Computed values

Compound & Symmetry & System & Theory & Remark & Result & measured \\
\hline
2H-tungsten(IV) selenide & P6$_{3}$/mmc & -1% equibiaxial strain in (0001) & DFT-LDA & - & m$_{e}$* 0.41 mₑ & - \\
SiMoN$_{2}$ & P3m1 & - & PET-OMat-S (machine-learned potential) & - & VRH shear modulus G 123.3 GPa; Young's modulus (Voigt–Reuss–Hill average) 315.3 GPa; elastic stiffness constant C$_{11}$ 452.6 GPa; elastic stiffness constant C$_{12}$ 223.7 GPa; elastic stiffness constant C$_{13}$ 99.77 GPa; elastic stiffness constant C$_{33}$ 411.3 GPa & - \\
ordered Ge$_{1.5}$Si$_{1.5}$N$_{4}$ & Pm & +2% equibiaxial strain in (010) & GGA-PBEsol & - & unit cell dimension a 7.975 angstrom; cell length b 2.970 angstrom; length of lattice vector c 7.985 angstrom; ρ 4.182 g/cc; mean nearest-neighbour distance 1.780 angstrom; min. N–1NN distance 1.755 angstrom & - \\
LaYS$_{3}$ (lanthanum yttrium sulfide) & P3m1 & - & GGA-PBEsol & - & volume 24.0 Å3/atom & - \\
Cs6OCl4 & R-3c & +2% biaxial strain in the (0001) plane & MACE-MPA-0 (machine-learned potential) & - & elastic strain energy 2.408 meV/atom; mean in-plane stress σ$_{∥}$ (positive = tensile) 0.460 GPa & - \\
In$_{2}$GaAlO$_{6}$ & R3 & - & GGA-PBE & - & bulk modulus B 177 GPa & - \\
FePtNi$_{6}$ & Pmm2 & +1% equibiaxial strain in (001) & EAM (force field) & - & elastic strain energy 1.877 meV/atom; mean in-plane stress σ$_{∥}$ (positive = tensile) 2.645 GPa & - \\
Hf$_{2}$Zr$_{2}$NbC$_{3}$N$_{2}$ & Imm2 & -3% equibiaxial strain in (100) & PET-OMat-S (machine-learned potential) & - & elastic strain energy 37.95 meV/atom; mean in-plane stress σ$_{∥}$ (positive = tensile) -17.32 GPa & - \\
Li$_{3}$Cd & Fm$\bar{3}$m & - & vdW-DF2 & without LO-TO splitting & ω$_{max}$(Γ) 359 1/cm & - \\
Cd$_{4}$Hg$_{2}$SSe$_{5}$ & P3m1 & - & mBJ & - & m$_{e}$* 0.13 mₑ & - \\
TiInO$_{3}$ & R3c & - & r²SCAN & doubtful: it includes the strain energy of another functional's geometry & E$_{form}$ -2.37 eV per atom & - \\
PbSnI$_{4}$ & R$\bar{3}$m & - & DFT-LDA & - & bulk modulus B 20 GPa & - \\
MgCd$_{2}$ZnS$_{4}$ & P3m1 & uniaxially strained by +1.6% along [11$\bar{2}$0], zero transverse strain & mBJ & - & m$_{e}$* 0.32 mₑ & - \\
ordered Cd$_{0.5}$Zn$_{0.5}$S & P3m1 & - & GGA-PBE & - & hole effective mass (harmonic mean over directions) 0.392 mₑ & - \\
Ga$_{3}$AsSb$_{2}$ & P3m1 & - & GGA-PBEsol & - & E$_{form}$ -0.16 eV per atom & - \\
ScBi$_{2}$FeO$_{6}$ & R3 & +1% equibiaxial strain in (0001) & GGA-PBEsol & - & volume 13.1 Å3/atom & - \\
LiFeS$_{2}$ & C2/m & - & GGA-PBEsol & not the ground state & ρ 3.771 g/cc; mean nearest-neighbour distance 2.343 angstrom; unit cell dimension a 5.837 angstrom; cell length b 3.382 angstrom; length of lattice vector c 5.994 angstrom; conventional unit-cell parameter β 109.1 deg & - \\
InGaAlP$_{3}$ & Cm & +1% axial strain in the [010] direction & PBE0@PBE & - & computed bandgap 2.85 eV & - \\
LuPtSn & P$\bar{6}$2m & +3% equibiaxial strain in (0001) & GGA-PBEsol & - & DOS within ~0.2 eV of E$_{F}$ 0.318 states/eV per atom & - \\
Cs2LiGaCl6 & P4/mmm & - & GGA-PBEsol & - & unit cell dimension a 4.998 angstrom; length of lattice vector c 10.39 angstrom; ρ 3.553 g/cc; mean nearest-neighbour distance 2.604 angstrom & - \\
ilmenite CdSnO3 & R-3 & +1.5% biaxial strain in the (11-20) plane & PBE+D3 & - & computed bandgap 1.01 eV & unstrained CdSnO3 (ilmenite, R-3): band gap = 3.07 eV \\
HfZrSe4 & - & sheet, +3% biaxial strain in its plane & HSE06@PBE & - & computed minimum direct band gap 1.654 eV & - \\
Ge$_{2}$ZrTiO$_{6}$ & I4mm & - & HSE & - & computed minimum direct band gap 3.794 eV & - \\
LaAgSn$_{2}$O$_{6}$ & P4/mmm & pressurized to 8 GPa & MACE-MPA-0 (machine-learned potential) & - & volume 13.0 Å3/atom & - \\
Sn$_{2}$Ge$_{2}$Se$_{3}$Te & P4/mmm & - & PET-OMAD-S (machine-learned potential) & without LO-TO splitting & ω$_{max}$(Γ) 148 1/cm & - \\
TiMo$_{3}$CN$_{3}$ & P3m1 & +1.6% equibiaxial strain in (0001) & DFT-LDA & - & computed bandgap 0.00 eV & - \\
ZrSiC$_{2}$ & P3m1 & - & rSCAN & doubtful: it includes the strain energy of another functional's geometry & E$_{form}$ -0.16 eV per atom & - \\
willemite-II trisilicon tetranitride & - & pressurized to 2 GPa & MS2 & - & volume 9.5 Å3/atom & Si3N4 (P63/m) at ambient pressure: volume = 10.39 Å³/atom (200 K, diffraction) \\
Ti$_{4}$Nb$_{4}$C$_{5}$ & Cm & +2.4% equibiaxial strain in (001) & GGA-PBEsol & - & volume 12.9 Å3/atom & - \\
cubic strontium titanium trioxide & - & +1% equibiaxial strain in (001) & PET-OMAD-S (machine-learned potential) & - & elastic strain energy 2.617 meV/atom; mean in-plane stress σ$_{∥}$ (positive = tensile) 3.495 GPa & - \\
PbSi7C8 & P3m1 & - & PBE+D3(BJ) & - & computed bandgap 0.00 eV & - \\
wolframite-type scandium orthotantalate & - & - & SCAN & - & computed minimum direct band gap 4.581 eV & - \\